DFT results

- 2H-SiC (P63mc): PBEsol volume per atom 10.3 A^3/atom [lab value: volume = 10.34 Å³/atom (diffraction)]
- ScNbMo2Fe2 (Imm2), -0.5% uniaxial strain along [010]: PW91 volume per atom 15.4 A^3/atom
- rhombohedral S<sub>4</sub>Se<sub>3</sub>Zn<sub>7</sub> (R3m, No. 160): optB88-vdW incompressibility 66 GPa
- NbCo6Ge3Si3 (P6mm): PBE D(E) averaged from about 0.4 eV below to about 0.4 eV above E<sub>F</sub> 0.649 states/eV per atom
- monoclinic Co<sub>3</sub>NiSi<sub>8</sub> (C2/m, No. 12), +1% biaxial strain parallel to (001): PBE D(E) averaged from about 0.4 eV below to about 0.4 eV above E<sub>F</sub> 0.269 states/eV per atom, elastic strain energy 1.922 meV/atom, mean in-plane stress σ<sub>∥</sub> (positive = tensile) 2.377 GPa
- trigonal C<sub>2</sub>NTa<sub>3</sub>V<sub>3</sub> (P3, No. 143): LDA D(E) averaged from about 0.2 eV below to about 0.2 eV above E<sub>F</sub> 0.445 states/eV per atom
- PbV2O6 (C2/m), +1% biaxial strain in the (001) plane: HSE06 calculated energy band gap 3.33 eV [lab value: unstrained PbV2O6 (Pnma): band gap = 2.6 eV]
- orthorhombic Cd<sub>2</sub>S<sub>3</sub>Zn (Imm2, No. 44): Stillinger-Weber (force field) isotropic shear modulus μ (Hill approximation) 33.94 GPa, Young's modulus E in the Hill approximation 86.80 GPa, ν<sub>H</sub> 0.279, longitudinal acoustic velocity (polycrystalline average) 4.879 km/s, polycrystalline shear wave velocity 2.703 km/s, Θ<sub>D</sub> (elastic) 315.1 K
- ZrSnO4 (P-4m2): GW (G0W0@PBE) calculated energy band gap 2.83 eV
- rhombohedral ordered Sc<sub>0.5</sub>Al<sub>0.5</sub>N (R-3m, No. 166): HSE06+D3(BJ) calculated energy band gap 1.62 eV
- trigonal ordered MgS<sub>0.25</sub>Se<sub>0.25</sub>Te<sub>0.5</sub> (P3m1, No. 156): PBEsol formation enthalpy -1.03 eV per atom
- tetragonal diniobium pentoxide (I4/mmm, No. 139): LDA formation enthalpy -2.82 eV per atom [lab value: Nb2O5 (phase not stated): formation enthalpy = -1905 kJ/mol (298 K)]
- monoclinic ordered Y<sub>3</sub>Sc<sub>0.5</sub>Al<sub>0.5</sub>N<sub>4</sub> (P2/m, No. 10): PBEsol shortest center-to-vertex distance in the Sc coordination polyhedron 2.280 Å, distance from Sc to its farthest first-shell neighbor 2.314 Å
- orthorhombic ordered Cd<sub>0.2</sub>Mg<sub>0.8</sub>S<sub>0.2</sub>Se<sub>0.8</sub> (Imm2, No. 44): PBEsol+D3 formation enthalpy -1.14 eV per atom
- Sc2O3 (R3m), at 4 GPa: r2SCAN calculated lowest direct bandgap 4.080 eV [lab value: Sc2O3 (Ia-3) at ambient pressure: band gap = 6.3 eV]
- orthorhombic C<sub>3</sub>N<sub>4</sub>Nb<sub>5</sub>V<sub>2</sub> (Imm2, No. 44): PET-OMAD-S (machine-learned potential) (remark: without LO-TO splitting) highest phonon wavenumber at q = 0 (without LO–TO splitting) 697 cm⁻¹
- orthorhombic PbSeSnTe (Pmn2<sub>1</sub>, No. 31): PBE (remark: doubtful: the k-points may have missed a band edge, or a crossing of bands) effective mass of electrons 0.17 mₑ
- monoclinic ordered Ba<sub>0.5</sub>Ca<sub>0.5</sub>Si<sub>2</sub> (P2/m, No. 10), +2% [010] uniaxial strain: PBE volume per atom 24.0 A^3/atom
- Ba2PbSnO6 (P4/mmm): SevenNet-0 (machine-learned potential) elastic stiffness constant C<sub>44</sub> 62.76 GPa
- NbS<sub>6</sub>TaW, 2D form: WC E<sub>vac</sub> − E<sub>VBM</sub> 5.82 eV
- Ta5Nb5N12 (P321): MACE-MPA-0 (machine-learned potential) volume per atom 11.3 A^3/atom
- trigonal S<sub>3</sub>SeSnV (P3m1, No. 156): PBE+D3(BJ) net spin moment 0.05 μB/atom
- Tl2S (P63/mmc): PBEsol density 9.488 g/cm³, avg. NN distance r<sub>NN</sub> 3.099 Å, length of lattice vector a 5.219 Å, c-axis lattice parameter 6.541 Å, mean first-shell distance at the Tl site 3.337 Å [lab value: Tl2S (R-3): density = 8460 kg/m³ (298 K)]
- rhombohedral ordered Ga<sub>0.5</sub>Al<sub>1.5</sub>O<sub>3</sub> (R3, No. 146), -2.4% biaxial strain parallel to (0001): r2SCAN effective mass of electrons 0.41 mₑ